Calculated properties

According to HSE, AgAlGaS3Br [Pm] (superlattice with 2/2 periodicity) has a mean atomic volume of 24 A^3/atom.

According to MACE-MPA-0 (machine-learned potential), Pb3SnSeSTe2 [Cm] (superlattice with 1/1 periodicity) has a mean atomic volume of 32 A^3/atom.

At the SevenNet-0 (machine-learned potential) level, WPt2Co [Ama2] shows a mean atomic volume of 15 A^3/atom.

At the r²SCAN level, V2Co3Rh3 [R-3m] (superlattice with 1/1 periodicity) shows a mean atomic volume of 12 A^3/atom.

At the HSE level, ordered Ti3Sn0.5Ge0.5N [C2/m] (superlattice with 2/2 periodicity) shows a mean atomic volume of 14 A^3/atom.

At the GGA-PBEsol level, KRbTiCl5 [Pmm2] (superlattice with 2/2 periodicity) shows a mean atomic volume of 29 A^3/atom.

According to GGA-PBEsol, L21 NbCo2Ga has a mean atomic volume of 13 A^3/atom. Measurements on NbCo2Ga (Fm-3m) find a volume of 13.17 Å³/atom (diffraction).

According to SevenNet-0 (machine-learned potential), LiCuSiS3 [P1] (1 + 1 superlattice) has a mean atomic volume of 19 A^3/atom.